Calculated properties

Formula; Symmetry; System; Functional; Volume [Å³/atom]; expt.
ZnY2O4; Fd-3m; -; MACE-MPA-0 (machine-learned potential); 14.7; -
Al2Se3; Cc; -1% biaxial strain in the (001) plane; r2SCAN; 24.9; unstrained Al2Se3 (Cc): volume = 24.63 Å³/atom (diffraction)
HfZrVN3; P-6m2; -; r2SCAN; 10.8; -
ordered Ge0.5Si0.5C; P-6m2; at p = 3 GPa; GFN1-xTB (tight binding); 16.0; -